First-principles data

ordered Zr₀.₅Ti₀.₅ in P4/mmm, no. 123 by DFT (PBEsol) → bulk elastic modulus 104 GPa [experimental value: Zr0.5Ti0.5 (alloy, P63/mmc): bulk modulus 93.4 GPa (298 K, ultrasonic sound velocities)]
Y2AgGe in Amm2 by DFT-LDA (remark: doubtful: it includes the strain energy of another functional's geometry) → E_f -0.63 eV/atom
ordered CsPbICl₁.₅Br₀.₅ in Amm2, no. 38 by hybrid DFT (HSE06) → average volume per atom 40.9 Å3/atom
wurtzite cadmium selenide in P6₃mc, no. 186, +0.75% uniaxial strain along [11-20] by TPSSh → calculated minimum direct band gap 1.386 eV [experimental value: unstrained CdSe (P63mc): band gap 1.7 eV (bulk)]
CaCdF₂Cl₂ in P2/m, no. 10 by HSE06+D3(BJ) → E_f -2.61 eV/atom
Sc₂TiN₂ in Immm, no. 71 by r2SCAN+rVV10 → average volume per atom 12.9 Å3/atom
ordered Ti₄FeZn₀.₅Cd₀.₅ in I4/mmm, no. 139, +1.5% uniaxial strain along [001] by TASK → electronic density of states near the Fermi level (within about 0.4 eV) 0.613 states/eV per atom
BaPbBiTaO6 in Cm by DFT (r2SCAN) → average volume per atom 15.6 Å3/atom
lutetium pyrosilicate in C2/m, no. 12 by DFT (PBEsol) → Hill shear modulus 65.48 GPa, VRH Young's modulus 172.0 GPa, frequency of the highest optical mode at Γ in the computed cell 1088 cm⁻¹, Poisson's ratio (Voigt–Reuss–Hill average) 0.313, polycrystalline longitudinal sound velocity 6.220 km s⁻¹, speed of sound (shear waves, polycrystal) 3.243 km s⁻¹ [experimental value: Young's modulus 198 GPa (beta (type C), ceramic, 300 K, nanoindentation)]
W₆RhNi in Pm3̄, no. 200 by MACE-MPA-0 (machine-learned potential) → lowest ω_opt(Γ) (< 0 if imaginary) 23.39 cm⁻¹
CsMg₂Cd₂As₃ in P4mm, no. 99 by SCAN → average volume per atom 27.3 Å3/atom
CaCdC₄N₄S₄ in C2, no. 5 by DFT (r2SCAN) → average volume per atom 19.6 Å3/atom
Sn₃PO₄F₃ in P1, no. 1, on the lattice of Ge3PO4F3 by DFT (r2SCAN) → calculated minimum direct band gap 4.069 eV [experimental value: unstrained Sn3PO4F3 (R3): band gap 4.31 eV (powder, 295 K, diffuse reflectance)]
MoCo4Al3 in P4/mmm by hybrid DFT (HSE06) → net spin moment 0.46 μB per atom
ordered Ga₀.₅Al₀.₅P₀.₇₅Sb₀.₂₅ in C2, no. 5 by hybrid DFT (HSE06) → average volume per atom 22.4 Å3/atom
ordered AgInTe₀.₅Se₁.₅ in C2, no. 5 by SevenNet-0 (machine-learned potential) → E_f -0.40 eV/atom